gamma-AgI, initial symmetry I-4m2
functional: PBEsol
remark: without LO-TO splitting
top optical phonon: 107 cm⁻¹
experiment: AgI (P63mc): highest zone-centre phonon 112 cm⁻¹ (nanostructure, Raman scattering)

Ba2Cu3O7Y (space group Pmmm), -0.5% (001) biaxial strain
functional: r2SCAN
longest distance from O to its first shell of neighbours: 1.946 Å
strain normal to the (001) plane: 0.465 %

Ag2PdSn (space group Pm), -2% biaxial strain in the (001) plane
functional: PBE
longest distance from Pd to its first shell of neighbours: 3.146 Å
strain normal to the (001) plane: 2.799 %

CuLi (space group R-3m)
functional: PET-OMat-S (machine-learned potential)
volume: 12.6 Å³ per atom

NbS4W, isolated sheet
functional: PBEsol
density of states within about 0.2 eV of the Fermi level: 0.455 states/eV per atom

ordered CuBr0.5I0.5 (space group R3m)
functional: r²SCAN+rVV10
hole mass (harmonic mean over directions): 0.503 m_e

AlAsBN (space group P3m1)
functional: revTPSS
remark: doubtful: it includes the strain energy of another functional's geometry
energy of formation: -0.28 eV per atom

HfS2Se2Sn, isolated sheet, uniaxial ΔL/L0 = -1.6% along the in-plane direction orthogonal to a shortest lattice vector
functional: PBE
transverse strain in the plane: 0.381 %

ClHNa2 (space group R-3m)
functional: r2SCAN
energy of formation: -1.15 eV per atom

ordered Sc0.25In0.375Al0.375N (space group Cmm2)
functional: PET-OMAD-S (machine-learned potential)
volume: 13.1 Å³ per atom

NaNbO3 (space group R3m)
functional: GW (G₀W₀@PBE)
computed band gap: 3.65 eV
experiment: NaNbO3 (Pbcm): band gap 3.4 eV (photoconductivity)

PbI2, sheet, +1% biaxial strain in its plane
functional: PBEsol
energy relative to the unstrained cell: 0.664 meV/atom
mean in-plane stress, positive in tension: 0.181 N/m

CeFNa2Te2 (space group Cmmm)
functional: PBE
computed band gap: 0.00 eV

CdZn2S3 (space group P3m1), +1.2% biaxial strain in the (0001) plane
functional: Stillinger-Weber (force field)
energy relative to the unstrained cell: 2.880 meV/atom
mean in-plane stress, positive in tension: 1.804 GPa

Se6Sn2Ti (space group R-3), -1.5% (0001) biaxial strain
functional: PBE+D3(BJ)
strain normal to the (0001) plane: 1.956 %

CuNi2Sn (space group Amm2), at 1.5 GPa
functional: PBE
density of states within about 0.2 eV of the Fermi level: 0.623 states/eV per atom

Hf3MoSi4 (space group Pm)
functional: PBEsol
net moment: 0.05 μB per atom

ordered Ga0.4Al0.6As0.2Sb0.8 (space group Imm2)
functional: PBE
remark: doubtful
mean electron mass: 0.15 electron masses

hexagonal BaSe3V, ferromagnetic
functional: PBE
net moment: 0.17 μB per atom

Ge3Si2Sn (space group P3m1), +3% (0001) biaxial strain
functional: PBEsol
volume: 24.7 Å³ per atom

ordered Ga0.5Al0.5N (space group Pm), -1.5% (100) biaxial strain
functional: HSE06@PBE
computed smallest direct gap: 3.827 eV

Al2GaO6Sc (space group R3)
functional: PBEsol
energy of formation: -2.87 eV per atom

ordered AlIn0.5Ga0.5O3 (space group R3)
functional: LDA
energy of formation: -2.69 eV per atom

ordered Hf0.5Ti0.5O2 (space group P4/nbm), Pban starting model
functional: MACE-MPA-0+D3(BJ) (machine-learned potential)
energy of formation: -3.48 eV per atom
experiment: HfTiO4 (orthorhombic alpha-PbO2 type, disordered, Pbcn): formation enthalpy -2034 kJ/mol (powder, 298 K, oxide-melt solution calorimetry with tabulated oxide enthalpies)

ordered GeS0.5Se0.5 (space group Amm2)
functional: HSE03
computed smallest direct gap: 1.118 eV
experiment: GeS0.5Se0.5 (alloy, Pnma): smallest direct gap 1.38 eV (polarised absorption and photoreflectance)

Cl12Cs4GaV (space group R-3m)
functional: SevenNet-0 (machine-learned potential)
energy of formation: -1.61 eV per atom

CrN2W (space group Pmm2), +2% strain along [010], no Poisson relaxation
functional: MACE-MPA-0 (machine-learned potential)
energy relative to the unstrained cell: 6.166 meV/atom
uniaxial stress, positive in tension: 10.71 GPa

Co3Te4 (space group Fd-3m)
functional: MACE-MPA-0 (machine-learned potential)
lowest optical phonon at the zone centre (negative if imaginary): 83.69 cm⁻¹

CSi11 (space group P3m1)
functional: PBE
volume: 18.8 Å³ per atom

InN
functional: GFN1-xTB (tight binding)
elastic constant C44: 22.85 GPa
Poisson's ratio (Hill average): 0.335
Vickers hardness (empirical estimate): 4.314 GPa
longitudinal speed of sound in a polycrystal: 4.326 km/s
transverse speed of sound in a polycrystal: 2.157 km/s
elastic Debye temperature: 277.9 K
experiment: Vickers hardness 11.2 GPa, Debye temperature 660 K (wurtzite, calorimetric, calorimetry); InN (P63mc): C44 55 GPa (film, grazing-incidence inelastic x-ray scattering)

Ge3N8Zr3 (space group R3)
functional: PBE
mean electron mass: 1.88 electron masses

ordered PbS0.25Se0.5Te0.25 (space group R3m), +0.5% (0001) biaxial strain
functional: PBE
lattice constant a: 4.441 Å
lattice constant c: 43.10 Å
density: 7.757 g/cm³
mean distance to the nearest neighbour: 3.102 Å
shortest distance from Se to its first shell of neighbours: 3.107 Å
longest distance from Se to its first shell of neighbours: 3.126 Å